With PBE, we obtain for CoNiGeSi [P21] (-1.6% biaxial strain in the (001) plane) a longest Ni–neighbour distance in the first coordination sphere of 2.952 Å and a (001) out-of-plane strain of 1.894 %. Calculations on AlGaN2 [I4_1/amd, No. 141] with LDA yield a computed minimum direct band gap of 2.052 eV. Calculations on In2PAs [Cm, No. 8] with PET-OMat-S (machine-learned potential) yield a volume of 28.0 Å³/atom. When unstrained FeCl2 (R-3m) is measured, the saturation moment per atom is 1.467 μB (single crystal, in a saturating field, 4.2 K, saturation magnetisation above the metamagnetic transition). Calculations on iron dichloride [C2/m, No. 12] ([010] axis strained uniaxially by +1.5%) with rev-vdW-DF2 (remark: not the ground state) yield a net magnetization of 0.00 μ_B/atom. Calculations on TiPtP2Cl2 [P2/m] with r2SCAN yield a formation enthalpy of -0.48 eV atom⁻¹. Calculations on Co3PtGeSi3 [Pm, No. 6] (-1.2% biaxial strain parallel to (001)) with PBEsol (remark: doubtful: it includes the strain energy of another functional's geometry) yield an energy difference ΔE with respect to the unstrained lattice of -1.513 meV atom⁻¹. Calculations on Pb3Ta3C4Ge2 [P3m1, No. 156] with LDA (remark: doubtful) yield an electronic density of states near the Fermi level (within about 0.4 eV) of 0.529 states/eV per atom. Calculations on GaBi3Br3 [Pm-3m, No. 221] with PET-OMat-S (machine-learned potential) yield a volume of 33.4 Å³/atom.